Computed values

Task: estimate the DFT (PBEsol) result for a neutral P vacancy (site 1 of 4) in Ga6AlN3P4 (R3m) (42-atom cell, from the pure elements) (remark: doubtful: it includes the strain energy of another functional's geometry).
Answer: formation energy 1.90 eV

Task: estimate the DFT (PBEsol) result for SrPdNiSb₂ (strontium palladium nickel antimonide) (P4/nmm).
Answer: average volume per atom 21.7 A^3/atom

Task: estimate the HSE06 hybrid DFT result for a Ta-for-Hf substitution in hafnium pentatelluride (HfTe₅) (Cmcm) (substituted fraction x = 1/6).
Answer: computed energy gap between occupied and unoccupied states 0.000 eV

Q: What does optPBE-vdW give for intermetallic Li₃LaAg₂Au₂ (C2/m)?
A: The mean density of states in a window of roughly ±0.4 eV centred on E_F is 0.409 states/eV per atom.

Q: What does DFT (PBEsol) give for the Ga₃BN₂P₂ (112̄0) surface (P3m1) (thickness t = 5.0 Å)?
A: The surface energy σ is 0.79 J/m^2.

Q: What does v2-sregTM give for a neutral Ba-site vacancy in Ba₂AgGa₄Ge₃ (barium silver gallium germanide) (P4̄m2) (30 atoms per supercell)?
A: The mean density of states in a window of roughly ±0.4 eV centred on E_F is 0.355 states/eV per atom.

Task: estimate the r2SCAN meta-GGA result for a neutral vanadium-on-Cu antisite in intermetallic V₆RhCu (Pm3̄) (32 atoms per supercell).
Answer: average outward displacement of the defect's nearest neighbors -0.009 Å and displacement d_max of the most displaced host atom 0.012 Å

Task: estimate the r2SCAN meta-GGA result for a Cd-for-Ga substitution in Na₅GaGe₂ (sodium gallium germanide) (P2₁/m) (substituted fraction x = 1/4).
Answer: computed widest gap in the density of states around E_F 0.392 eV and computed energy gap between occupied and unoccupied states 0.000 eV

Task: estimate the DFT-LDA result for the Ti₆C₂N (100) surface (P4₂/mnm) (thickness t = 9.9 Å).
Answer: WF 2.74 eV

Q: What does mTASK give for Bi substituting for Si in Ti2CSi (P63/mmc) (1 in 8)?
A: The mean density of states in a window of roughly ±0.4 eV centred on E_F is 0.351 states/eV per atom.

Q: What does r2SCAN+D3(BJ) give for Hf₂ZrSn₂S₁₀ (hafnium zirconium tin sulfide) (Cm)?
A: The avg. interlayer spacing is 5.924 Å.

Task: estimate the LC-ωPBE result for NaMgIrH₆ (sodium magnesium iridium hydride) (F4̄3m).
Answer: computed widest gap in the density of states around E_F 9.844 eV and computed energy gap between occupied and unoccupied states 9.844 eV

Task: estimate the HSE06 hybrid DFT result for a Ni-for-Pt substitution in Pt₂B (platinum boride) (P6₃/mmc) (substituted fraction x = 1/16).
Answer: mean density of states in a window of roughly ±0.4 eV centred on E_F 0.380 states/eV per atom

Q: What does r2SCAN meta-GGA give for Be substituting for Zn in wurtzite ZnSe (P63mc) (1 in 24)?
A: The substitution energy is -0.03 eV.

Q: What does DFT (PBEsol) give for the intermetallic CoNi₂Cu (112̄0) surface (R3̄m) (thickness t = 3.7 Å)?
A: The WF is 4.54 eV.

Task: estimate the r2SCAN meta-GGA result for a (10-10) film of Hf2Ni4ZnGa (about 10 Å thick, with Co for the outermost Ni) (remark: doubtful).
Answer: WF 3.71 eV

Q: What does DFT-LDA give for In₂S₅ (indium sulfide) (C2/m) (remark: doubtful: it includes the strain energy of another functional's geometry)?
A: The enthalpy of formation is -0.35 eV atom⁻¹.

In the lab, Bi2O2Se (I4/mmm) shows a volume of 18.49 Å³/atom (diffraction).
Task: estimate the HSE06 hybrid DFT result for bismuth oxyselenide (Bi₂O₂Se) (I4/mmm).
Answer: average volume per atom 18.4 A^3/atom

Experimentally, undoped Lu2Si2O7 (C2/m) has an optical gap of 7.15 eV (10 K, exciton peak in synchrotron VUV luminescence excitation).
Q: What does r2SCAN0 give for a Be-for-Si substitution in lutetium pyrosilicate (Lu₂Si₂O₇) (C2/m) (substituted fraction x = 1/6)?
A: The computed widest gap in the density of states around E_F is 3.467 eV, the computed energy gap between occupied and unoccupied states is 3.253 eV, the net spin magnetic moment per cell is 2 μ_B and the largest on-site spin moment is 0.739 μ_B.

Q: What does mTASK give for a neutral B interstitial in Zr2InC (R-3m) (52-atom cell)?
A: The mean density of states in a window of roughly ±0.4 eV centred on E_F is 0.268 states/eV per atom.

Task: estimate the DFT (PBEsol) result for Sc3IrRh2Sn3 (P-62m).
Answer: second-order elastic constant C33 125.4 GPa, second-order elastic constant C44 59.73 GPa, ν_H 0.348, speed of sound (longitudinal, polycrystalline) 4.630 km s⁻¹, polycrystalline transverse sound velocity 2.235 km s⁻¹ and θ_D^el 282.5 K

Q: What does N12-SX give for a slab cut parallel to the (001) plane of In₂HfO₅ (indium hafnium oxide) (slab thickness of about 11 Å, surface indexed in the ordered cell)?
A: The ionization potential (IP) is 7.04 eV.

Task: estimate the HSE06 hybrid DFT result for a Cu-for-Pt substitution in intermetallic Mg₄Pt₂PdAu (R3̄m) (substituted fraction x = 1/8).
Answer: mean density of states in a window of roughly ±0.4 eV centred on E_F 0.274 states/eV per atom

Q: What does r2SCAN+D3(BJ)-ATM give for a vanadium-for-Hf substitution in La₂Hf₃O₉ (lanthanum hafnium oxide) (I23) (substituted fraction x = 1/6)?
A: The net spin magnetic moment per cell is 1 μ_B and the largest on-site spin moment is 0.815 μ_B.